DFT results

We ran an optimally tuned hybrid with spin-orbit coupling on BeCdGe2P4 (space group I-4) and found that its calculated Eg is 1.7 eV.

When B3 AlP is calculated with r²SCAN, the largest eigenvalue of κ_lat (r2SCAN, phonon BTE, T = 300 K) is 106.44 W/(m·K).

We ran r²SCAN on ScAl₂B₆ (space group P6/mmm, #191) and found that its calculated Eg is 0.0 eV.

When chalcopyrite CuGaTe₂ is calculated with Boltzmann equation in r²SCAN+rVV10, the wave-like tunneling fraction of the lattice thermal conductivity at 300 K from the Boltzmann transport equation with r2SCAN is 1.21 %, the κL anisotropy (max/min) at 300 K from the r²SCAN phonon BTE is 1.01, the worst-direction phonon thermal conductivity kph at 300 K (Boltzmann transport, r2SCAN) is 13.06 W/(m·K), the mean phonon Γ/ω at 300 K (r2SCAN BTE) is 0.99 %, the isotropic average of the lattice thermal conductivity tensor at 300 K (Boltzmann transport, r2SCAN meta-GGA) is 13.09 W/(m·K) and the mean phonon thermal conductivity κph at 300 K and 20 nm grain size calculated using r2SCAN with van der Waals corrections is 2.65 W/(m·K). When CuGaTe2 (I-42d) is measured, the thermal conductivity is 7.4 W/(m K) (300 K).

When ferroelectric LiNbO3 (space group R3c) is calculated with HSE06 (remark: without LO-TO splitting), the highest Γ-point phonon frequency is 915 cm-1. In the lab, LiNbO3 (R-3) shows a highest zone-centre phonon of 738 cm⁻¹ (powder, Raman scattering).

When Cu2MgGeSe4 (space group I-42m) is calculated with strained cells' stresses (r²SCAN), the AMSET input longitudinal modulus is 97 GPa.

When Ca₂LaBiO₆ (space group Pc, #7) (spin polarisation off) is calculated with r²SCAN+rVV10, the E_form is -2.7 eV/atom.

We ran Eliashberg theory (on r²SCAN's linear response, with PBEsol's spin-orbit correction) on KAuSn (space group Pnma, #62) (spin-orbit: if heavy) and found that its isotropic Eliashberg Tc is 0.0 K, its anisotropic Eliashberg Tc with the r2SCAN functional (incl. SOC correction, if any) is 0.0 K, its electron-phonon coupling constant λ is 0.35, its Allen-Dynes logarithmic average frequency ωln (r2SCAN, any SOC correction included) is 7.5 meV, its Sommerfeld constant from r2SCAN with any spin-orbit coupling correction included is 2.75 mJ/(mol K²) and its λ⟨ω²⟩ (r2SCAN, with any SOC correction) is 32 meV².

We ran a fit to the RPA's screening (on r²SCAN's bands) on CsBr₃ (space group Pnma, #62) and found that its range-separation parameter is 1.13 Å⁻¹.

We ran r²SCAN on Zr4RhGa (space group P4/mcc) and found that its calculated Eg is 0.0 eV.

When SnTe (space group Pnma, #62) is calculated with r²SCAN, the high-frequency dielectric constant ε∞ is 20.20. As measured, SnTe (Fm-3m) has an electronic permittivity of 45.

When Co₈N(110) (space group Fm3̄m, #225) is calculated with r²SCAN, the work function Φ is 4.5 eV.

We ran r²SCAN on Ti3AlN (space group Cmcm) and found that its E_form is -1.1 eV/atom.

When MnGe₂O₆ (space group P4₂/mnm, #136) is calculated with r²SCAN+U, the ρ_calc is 5.87 g/cm³ and the formation energy ΔEcp relative to the most competing phases is 0 meV/atom.

We ran AMSET without the carriers' screening of phonons (r²SCAN's bands fitted to HSE06's, with spin-orbit coupling) on Sn3S4 (space group C2/m) and found that its fraction of electron scattering due to polar phonons in the pure crystal at 600 K is 96 %, its AMSET n-type PF_best/PF_worst at 600 K and the optimal doping for the best axis is 3.9, its (S²σ)_max along the best-performing axis (n-type, T = 600 K, AMSET) is 14.8 μW/(cm K²), its electron conductivity σn at 600 K (10¹⁹ electrons/cm³, AMSET) is 112 S/cm and its μe (n = 10¹⁹ cm⁻³, 600 K, AMSET) is 70 cm²/Vs.

When ZrSnSe₄ (space group Imm2, #44) is calculated with r²SCAN, the E_form is -0.9 eV/atom.